With PBEsol, we obtain for PdP2 (palladium diphosphide) (space group C2/c) (+1% equibiaxial strain in (001)) a mean atomic volume of 16.6 Å³/atom.
With PET-OMat-S (machine-learned potential), we obtain for SnF2 (stannous fluoride) (space group Fm-3m) a mean atomic volume of 17.1 Å³/atom. Experiment gives SnF2 (P212121) a volume of 18.11 Å³/atom (diffraction).
With PBEsol, we obtain for TiPb3O5 (space group I4/mcm) a mean atomic volume of 15.3 Å³/atom.
Calculations on La6ZnAlC2 (space group P4/mmm) with PBEsol yield a mean atomic volume of 26.9 Å³/atom.
Calculations on In2AuBi (space group F-43m) with PBEsol yield a mean atomic volume of 24.3 Å³/atom.
With PET-OMat-S (machine-learned potential), we obtain for Zn4Mn (space group Im-3m) (remark: not the ground state) a mean atomic volume of 19.1 Å³/atom.
Calculations on WSeTe (space group Pm) (+2% equibiaxial strain in (001)) with PBE+D3(BJ) yield a mean atomic volume of 23.2 Å³/atom.
Calculations on BaSrTi2O6 (BST50) (space group Pm) with MACE-MPA-0 (machine-learned potential) yield a mean atomic volume of 12.9 Å³/atom.
With PET-MAD-S 1.6 (machine-learned potential), we obtain for Ru2NbTa (space group I4/mmm) (at a pressure of 7.5 GPa) (remark: doubtful: it relaxed to a cell whose proportions differ from the given one's by over 8%) a mean atomic volume of 15.2 Å³/atom.
Calculations on Nb3Hf (space group P-6m2) with RPBE yield a mean atomic volume of 19.8 Å³/atom.
With PET-OMat-S (machine-learned potential), we obtain for Zr2CoNaF11 (space group C2/m) a mean atomic volume of 14.7 Å³/atom. In experiments on Zr2CoNaF11 (C2/m), the volume is 13.98 Å³/atom (293 K, diffraction).
Calculations on CaH12O6I2 (space group P321) with SevenNet-l3i5 (machine-learned potential) yield a mean atomic volume of 12.6 Å³/atom.
Calculations on Mo3Sb2 (space group R-3m) (at 9 GPa) with PBE yield a mean atomic volume of 18.6 Å³/atom.
With MACE-MPA-0 (machine-learned potential), we obtain for FeB-type NiY (space group Pnma) (-1.6% equibiaxial strain in (001)) a mean atomic volume of 20.0 Å³/atom. As measured, unstrained NiY (Pnma) has a volume of 20.34 Å³/atom (diffraction).
Calculations on TaNBr (space group P-3m1) with PBE+D3(BJ) yield a mean atomic volume of 17.3 Å³/atom.
Calculations on ScTaO4 (space group Cmmm) with MACE-MPA-0 (machine-learned potential) yield a mean atomic volume of 12.2 Å³/atom.
Calculations on Al5Cu2Ni2Ir (space group Cm) (-2% equibiaxial strain in (001)) with PBE yield a mean atomic volume of 13.6 Å³/atom.
With SevenNet-l3i5 (machine-learned potential), we obtain for Zr2BaCaO6 (space group P4/mmm) a mean atomic volume of 14.9 Å³/atom.
Calculations on Ta2O4Se (space group C2/m) (at a pressure of 6 GPa) with PET-OMat-S (machine-learned potential) yield a mean atomic volume of 20.4 Å³/atom.
With PBE, we obtain for Ni7IrSi4 (space group P-3m1) a mean atomic volume of 11.4 Å³/atom.
With MACE-MPA-0+D3(BJ) (machine-learned potential), we obtain for buetschliite (CaK2C2O6) a mean atomic volume of 14.0 Å³/atom. When it is measured, the volume is 13.76 Å³/atom (diffraction).
Calculations on SiGe (space group Cc) (-2% equibiaxial strain in (010)) with PBEsol yield a mean atomic volume of 20.8 Å³/atom.
Calculations on VTiO4 (space group I-4m2) (relaxed from the Pmn2_1 phase) with PET-OMat-S (machine-learned potential) yield a mean atomic volume of 11.6 Å³/atom.
With SevenNet-l3i5+D3(BJ) (machine-learned potential), we obtain for SnSi3O8 (space group C2) a mean atomic volume of 14.7 Å³/atom.
Calculations on kesterite CZTSe (at a pressure of 1 GPa) with MACE-MPA-0 (machine-learned potential) yield a mean atomic volume of 23.5 Å³/atom. Experimentally, Cu2ZnSnSe4 (I-42m) at ambient pressure has a volume of 22.93 Å³/atom (diffraction).
Calculations on MgZnO2 (space group R-3m) (+2% biaxial strain in the (0001) plane) with PBE yield a mean atomic volume of 10.2 Å³/atom.
With MACE-MPA-0 (machine-learned potential), we obtain for Mg3PbS4 (space group R3m) a mean atomic volume of 26.0 Å³/atom.
Calculations on ferroelectric lithium tantalate (-0.5% equibiaxial strain in (0001)) with PBE yield a mean atomic volume of 10.8 Å³/atom. In experiments on unstrained LiTaO3 (R3c), the volume is 10.57 Å³/atom (293 K, diffraction).
Calculations on AgInOS (space group P3m1) with MACE-MPA-0 (machine-learned potential) (remark: doubtful: it relaxed to a cell whose proportions differ from the given one's by over 8%) yield a mean atomic volume of 20.4 Å³/atom.
With MS2, we obtain for CuBr (copper(I) bromide) (space group P6_3mc) a mean atomic volume of 22.7 Å³/atom. Experiment gives it a volume of 23.77 Å³/atom (diffraction).
With PBEsol, we obtain for NiPt2CoSi4 (space group Pm) a mean atomic volume of 13.2 Å³/atom.
Calculations on CdCuAg (space group Imma) (ε_[001] = -1.5%, uniaxial) with PET-OMat-S (machine-learned potential) yield a mean atomic volume of 17.4 Å³/atom.